Calculations on Cs4Sb2Sr (space group #122) with GGA-PBE yield a volume of 60.9 Å³/atom.

With HSE, we obtain for B2GaKO5 (space group #5) a volume of 14.4 Å³/atom.

In the lab, AgSeTl (Pnma) shows a volume of 25.11 Å³/atom (diffraction). With r²SCAN, we obtain for AgSeTl (space group #129) a volume of 25.9 Å³/atom.

Calculations on F3OW (space group #136) with r²SCAN+rVV10 yield a volume of 12.6 Å³/atom.

Measurements on BPO4 (P3121) find a volume of 9.48 Å³/atom (diffraction). With r²SCAN, we obtain for quartz-type BPO4 (space group P3121) a volume of 9.6 Å³/atom.

With r²SCAN, we obtain for LaLiMo2O8 (space group #5) a volume of 13.6 Å³/atom.

Calculations on VWOs (space group Pnma) with r²SCAN yield a volume of 14.4 Å³/atom.

With GGA-PBEsol, we obtain for Fe2NSi3V3 (space group #193) a volume of 10.9 Å³/atom.

With r²SCAN, we obtain for Ag3O12Pd5 (space group #71) a volume of 11.6 Å³/atom.

With r²SCAN+U, we obtain for CoF6K2Zn (space group #123) a volume of 13.3 Å³/atom.

In experiments on ZrAl3 (I4/mmm), the volume is 17.34 Å³/atom (diffraction). Calculations on L12 zirconium trialuminide with r²SCAN yield a volume of 17.1 Å³/atom.

When As2CdSr2 (Cmc21) is measured, the volume is 28.52 Å³/atom (150 K, diffraction). Calculations on As2CdSr2 (space group #36) with r²SCAN yield a volume of 29.0 Å³/atom.

Experiment gives AgCuS (Pmc21) a volume of 17.58 Å³/atom (13 K, diffraction). Calculations on AgCuS (silver copper sulfide) (space group #57) with r²SCANh yield a volume of 19.7 Å³/atom.

Calculations on Be2Cu2MnZr (space group #65) with r²SCAN yield a volume of 12.8 Å³/atom.

With r²SCAN+rVV10, we obtain for Ca2PdSb (space group #225) a volume of 24.3 Å³/atom.

In experiments on Ca2CdAs2 (Cmc21), the volume is 25.44 Å³/atom (296 K, diffraction). Calculations on Ca2CdAs2 (space group Cmc21) with GGA-PBE yield a volume of 25.9 Å³/atom.

With r²SCAN, we obtain for LaO3 (space group #63) a volume of 13.5 Å³/atom.

Calculations on As3Y7 (space group #186) with GGA-PBE yield a volume of 26.7 Å³/atom.

Calculations on Bi11Cd6Mg9Pm (space group #160) with r²SCAN yield a volume of 28.7 Å³/atom.

As measured, Hg2P2Se6 (C2/c) has a volume of 25.06 Å³/atom (diffraction). With r²SCAN, we obtain for Hg2P2Se6 (space group C2/c) a volume of 28.1 Å³/atom.

Calculations on CsF6MnZn (space group #74) with r²SCAN yield a volume of 15.7 Å³/atom.

Calculations on CeNPSn (space group #166) with r²SCAN+rVV10 yield a volume of 21.1 Å³/atom.

Calculations on Ir2SnZr2 (space group #71) with r²SCAN yield a volume of 19.2 Å³/atom.

With r²SCAN, we obtain for Hf3Ni4Sb4 (space group I-42m) a volume of 19.8 Å³/atom.